Simulation summary

[PBE] CdCrSe2 in R3m, -2% uniaxial strain along [11-20]: total magnetic moment per atom = 1.00 μB per atom
[PET-OMAD-S (machine-learned potential)] N2PbZn2 in P-3m1: lowest Γ-point phonon frequency excluding acoustic modes (imaginary reported as negative) = -88.19 1/cm
[PBE] C4Nb3Zr in R-3m: formation energy per atom = -0.71 eV/atom
[PBEsol] CoNb3S6 in P6322, +3% isotropic strain within the (0001) plane: a-axis length = 5.853 Å, unit cell dimension c = 11.24 Å, crystal density = 5.279 g/cm^3, mean nearest-neighbor separation = 2.355 Å, shortest S–neighbor distance in the first coordination shell = 2.304 Å, longest S bond length in the first coordination shell = 2.489 Å [experiment: unstrained CoNb3S6 (P6322): density 5.14 g/cm³ (X-ray); unstrained CoNb3S6 (P6322): a = 5.741, c = 11.866 Å (single crystal, 1.5 K, single-crystal neutron diffraction)]
[LDA] double perovskite barium iron molybdate in Fm-3m: total magnetic moment per atom = 0.40 μB per atom [experiment: saturation moment per atom 0.372 μB (polycrystal, 10 K, SQUID magnetometry)]
[LDA] h-boron nitride in P63/mmc, (0001) biaxial strain, ε∥ = +2%, ε⊥ = 0 (remark: doubtful): directionally averaged hole effective mass (harmonic mean) = 0.924 m0
[HSE06@PBE] zinc-blende CdTe in F-43m: theoretical minimum vertical band gap = 1.449 eV [experiment: band gap 1.44 eV]
[PBEsol] ordered Cd0.5Zn0.5Se in P3m1: crystal density = 5.522 g/cm^3, mean nearest-neighbor separation = 2.494 Å, a-axis length = 4.129 Å, unit cell dimension c = 6.839 Å, average of the 4 shortest interatomic distances from the Se site = 2.543 Å